Calculated properties

WC gives SrCrF6 [R-3m, No. 166] a cell volume per atom of 12.2 Å³/atom. Experimentally, it has a volume of 12.52 Å³/atom (diffraction).

HSE06 gives BP [R-3m, No. 166] a calculated minimum direct band gap of 3.348 eV. Measurements on BP (F-43m) find a smallest direct gap of 4.25 eV (film, photo- and electroreflectance).

PBEsol predicts that AgCu2SbTe4 [I-42m, No. 121] has a N(E) within ~0.2 eV of EF of 0.275 states/eV per atom, a Hill shear modulus of 16.90 GPa, a modulus of elasticity (Hill average) of 45.91 GPa, an elastic stiffness c11 of 68.03 GPa, an elastic stiffness c12 of 48.16 GPa and an elastic stiffness c13 of 46.18 GPa.

r²SCAN predicts that AuAs [I4/mmm, No. 139] (in the AuSb lattice) has a N(E) within ~0.2 eV of EF of 0.380 states/eV per atom, a mean Fermi speed of 9.184 10⁵ m/s, an intraband plasma frequency ωp (isotropic average) of 6.651 eV, an in-plane Drude plasma frequency of 8.037 eV, an intraband plasma frequency ωp (E ∥ c) of 1.879 eV and a (ρλ)_avg over directions of 11.96 10⁻¹⁶ Ω m².

PBEsol gives KPdO6Br [P312] (remark: without LO-TO splitting) a highest optical phonon frequency at Γ of 653 1/cm.

PBEsol predicts that L12-ordered Fe3Pt ((110) biaxial strain, ε = -1.2%) has a N(E) within ~0.2 eV of EF of 1.222 states/eV per atom, a mean Fermi speed of 3.033 10⁵ m/s, a spin polarization ratio near the Fermi energy of -25.27 %, a largest single-site spin moment (m_max) of 2.565 Bohr magnetons, a strain energy of 3.440 meV atom⁻¹ and an average in-plane stress (tensile positive) of -3.798 GPa. As measured, unstrained Fe3Pt (Cu3Au type, Pm-3m) has an ordered moment of 2.7 μB (for Fe, 4.2 K, atomically ordered).

r²SCAN gives Ni2Si [P4/nmm, No. 129] a calculated band gap of 0.00 eV. Experimentally, Ni2Si (Pnma) has a band gap of 0 eV (metallic, no gap).

r²SCAN predicts that KLi2VSe4 [I-42m, No. 121] has an orientationally averaged effective hole mass (harmonic average) of 0.948 m_e and a highest Γ-point phonon frequency of the simulation cell of 369.8 1/cm.